- SnS<sub>2</sub>, free-standing 2D crystal, bilayer, 0° twist, S atop Sn: HSEsol E<sub>vac</sub> − E<sub>CBM</sub> 5.27 eV
- hexagonal HfTi [No. 187], superlattice period 1 + 1: RPBE volume 20.7 Å³/atom
- hexagonal WMoS<sub>4</sub> [No. 187]: PBE+D3(BJ) cell parameter a 3.152 Å, unit-cell parameter c 12.12 Å, D<sub>calc</sub> 6.500 g/cm^3, average nearest-neighbor distance 2.404 Å, mean interatomic distance between sulfur and its 3 nearest neighbouring atoms 2.404 Å
- GeSb<sub>2</sub>Te<sub>4</sub>, free-standing 2D crystal, bilayer, parallel stacking, Te over Te: LDA (remark: doubtful) E<sub>vac</sub> − E<sub>F</sub> 4.43 eV
- PbSnSeTe [P4/mmm]: PW91 (remark: doubtful: it includes the strain energy of another functional's geometry) enthalpy of formation -0.41 eV/atom
- MoSe<sub>2</sub>, free-standing 2D crystal, bilayer, 180° twist, Se on top of Mo: PBE ionisation energy 5.08 eV
- zincite (ZnO): CHGNet 0.3.0 (machine-learned potential) volume 12.4 Å³/atom; vs lab value: volume = 11.90 Å³/atom (293 K, diffraction)
- Ti2Ta2CN [Cmm2], 2 + 2 superlattice: PBE enthalpy of formation -0.87 eV/atom
- GeSSe, free-standing 2D crystal, bilayer, 180° twist, S on top of Ge: LDA interlayer binding energy of the bilayer 0.215 J/m²
- orthorhombic Sc<sub>2</sub>TaNbO<sub>8</sub> [No. 47], superlattice period 1 + 1: PBE enthalpy of formation -3.11 eV/atom
- cubic V<sub>6</sub>NiSi [No. 200], superlattice period 1 + 1: PBEsol net spin moment 0.14 μ_B/atom
- TiSe<sub>2</sub>, free-standing 2D crystal, bilayer, 0° twist, Se atop Ti: HSE06 (remark: doubtful) E<sub>vac</sub> − E<sub>CBM</sub> 5.46 eV
- GaSe, free-standing 2D crystal: LDA (VWN) calculated E<sub>g</sub>^dir 1.987 eV
- fluorite-type SrCl<sub>2</sub> [No. 225]: LDA polycrystalline longitudinal elastic wave velocity v<sub>l</sub> 4.437 km s⁻¹, polycrystalline shear wave velocity 2.164 km s⁻¹, Θ<sub>D</sub> (elastic) 242.9 K; vs lab value: longitudinal speed of sound = 4.152 km/s (fluorite, 300 K, isotropic Hill average from single-crystal constants, pulse ultrasonic elastic constants), transverse speed of sound = 2.168 km/s (fluorite, single crystal, 300 K, isotropic Hill average from single-crystal elastic constants, ultrasonic pulse), Debye temperature = 224 K (fluorite, calorimetric, from low-temperature specific heat)
- monoclinic HfZrNb<sub>2</sub>Se<sub>8</sub> [No. 10]: r2SCAN+D3(BJ) enthalpy of formation -1.22 eV/atom
- cubic Y<sub>3</sub>AlC [No. 221]: optB88-vdW enthalpy of formation -0.53 eV/atom